Calculated properties

Formula; Symmetry; Case; observed; Functional; Remark; Volume [Å³ per atom]
tetragonal yttrium dicarbide; I4/mmm; -; volume 13.95 Å³/atom (diffraction); LDA; -; 13
Ga₂TeSe; P3̄m1; external pressure of 8 GPa; -; PET-OMAD-S+D3(BJ) (machine-learned potential); -; 22
Sc₄PSeS₂; Imma; ordered Imma structure with 62% unlike-atom pairs; -; PBEsol; -; 18
Zn₂PbMg₂Te₅; I4̄m2; -; -; r2SCAN; -; 34
Sn₅Au₆; C2/c; (001)-plane biaxial strain: +0.75%; -; PET-OMat-S (machine-learned potential); -; 23
HfPbSe₃; Amm2; -; -; LDA; -; 27
CaSe₂; C2/c; -; -; MACE-MPA-0 (machine-learned potential); doubtful; 26
orthorhombic bismuth triselenide; -; ε_[010] = +1.5%, uniaxial; unstrained Bi2Se3 (Pnma): volume 28.11 Å³/atom (diffraction); GFN1-xTB (tight binding); doubtful: it relaxed to a cell whose proportions differ from the given one's by over 8%; 25
Pb4CdS4Te; I4/m; -0.5% uniaxial strain along [100]; -; HSE06; -; 27
AcCd2BiO6; R3; -1.2% biaxial strain in the (0001) plane; -; HSE06; -; 15
PbRh₂As; Pmc2₁; -; -; HSE12; -; 18
Na₅KAs₂; Immm; -; -; HSE06; -; 31
Ga₃CoTi₄; Pmm2; -; -; PET-OMat-S (machine-learned potential); -; 16
carbon ditelluride; Pbcn; (001)-plane biaxial strain: +1.6%; -; rVV10; -; 34
lithium hexafluorohafnate; P3̄1m; -; volume 11.06 Å³/atom (293 K, diffraction); r2SCAN; -; 11
Au2ZnSiSe4; Pmn21; -1% uniaxial strain along [001]; -; MACE-MPA-0+D3(BJ) (machine-learned potential); -; 23
GaInAsSb; P4/mmm; external pressure of 1 GPa; -; optB88-vdW; -; 25
NiW₂TiSi₄; Pm; ε_[010] = +1.2%, uniaxial; -; PBEsol; -; 14
PtNi4Al5; P4/m; -1% biaxial strain in the (001) plane; -; PBEsol; -; 12
WSnS₂Se₂; P3̄m1; -; -; vdW-DF3-opt1; -; 21
LuYLi₂S₄; I4̄m2; -; -; WC; -; 19
HfCu4Zn; F-43m; -; -; PBEsol; -; 13
Ga₃In₂P₄As; R3m; -; -; GFN1-xTB (tight binding); -; 24
C₁₄H₄Se₁₂; P2₁; -; -; PET-OMat-S+D3(BJ) (machine-learned potential); -; 17
Ag₈V; I4/mmm; -; -; PBEsol; -; 17
Cu₂CoMgB; P4/mmm; -; -; PBEsol; -; 12
TcRb₂CsO₄; I4̄2m; -; -; PBEsol; doubtful: the cells may be in different spin or electronic states, so their differences needn't come from the stated change; 21
CoFe₃; Immm; -; -; MACE-MPA-0 (machine-learned potential); -; 12
Mg2Cd3Te5; I-4m2; -; -; CHGNet 0.3.0 (machine-learned potential); -; 35
Cd₃Hg₂S₄Te; R3m; (101̄0)-plane biaxial strain: +0.75%; -; r2SCAN; -; 28
AlTi₂Si₂; Immm; -; -; PBEsol; -; 15
SbOBr; P4/nmm; +3% biaxial strain in the (001) plane; -; r2SCAN+D3(BJ); -; 20